Computed values

tetragonal scheelite BiVO4 by r2SCAN+D3(BJ) => volume 12.6 Å³ per atom [measured: BiVO4 (Pbcn): volume = 13.44 Å³/atom (diffraction)]
Be5Zn (F-43m) by hybrid DFT (HSE06) => density of states within about 0.2 eV of the Fermi level 0.106 states/eV per atom, shear modulus (Hill average) 115.4 GPa, Young's modulus (Hill average) 260.5 GPa, elastic constant C11 262.4 GPa, elastic constant C12 44.43 GPa, elastic constant C44 119.8 GPa
tetragonal BaTa2P2 (I4/mmm, No. 139), at the lattice parameters of BaV2P2 by hybrid DFT (HSE06) => computed band gap 0.00 eV
BaAuIn3 (I4mm), -1% biaxial strain in the (110) plane by hybrid DFT (HSE06) => density of states within about 0.2 eV of the Fermi level 0.355 states/eV per atom, energy relative to the unstrained cell 1.474 meV/atom, mean in-plane stress, positive in tension -0.823 GPa
Ag2AcScSe4 (P2/m) by r2SCAN+SOC => formation energy -1.29 eV per atom
Fe2Co3Pd (P4mm) by DFT (r2SCAN) => lowest optical phonon at the zone centre (negative if imaginary) 102.6 cm⁻¹
KAsF6 (R-3), -3% uniaxial strain along [0001] by DFT (LDA) => volume 12.1 Å³ per atom [measured: unstrained KAsF6 (R-3): volume = 14.17 Å³/atom (291 K, diffraction)]
Hf2CS MAX phase (P63/mmc, No. 194) by DFT (LDA) => density of states within about 0.2 eV of the Fermi level 0.185 states/eV per atom
CsRb2InBr4 (P2/m), +2.4% uniaxial strain along [010] by DD-r2SCANH => computed smallest direct gap 5.501 eV
InGa2Bi3 (I-4m2) by DFT (PBEsol) => formation energy 0.06 eV per atom
trigonal BaY2S3 (P-3m1, No. 164) by DFT (r2SCAN) => volume 24.2 Å³ per atom
tetragonal LaPtIn3 (I4mm, No. 107), -2% isotropic strain within the (001) plane by DFT (PBEsol) => density of states within about 0.2 eV of the Fermi level 0.450 states/eV per atom
rhombohedral TiNBr (R-3m, No. 166), -3% [11-20] uniaxial strain, lateral dimensions fixed by optB88-vdW (remark: without LO-TO splitting) => highest zone-center phonon frequency 600 cm⁻¹
orthorhombic Hf4CN3 (Pmmm, No. 47) by r2SCAN-L => volume 11.8 Å³ per atom
cubic Li3VTe4 (P-43m, No. 215) by hybrid DFT (HSE06) => formation energy -0.73 eV per atom
CrVO4-type InPO4 by hybrid DFT (HSE06) (remark: doubtful: it includes the strain energy of another functional's geometry) => formation energy -2.14 eV per atom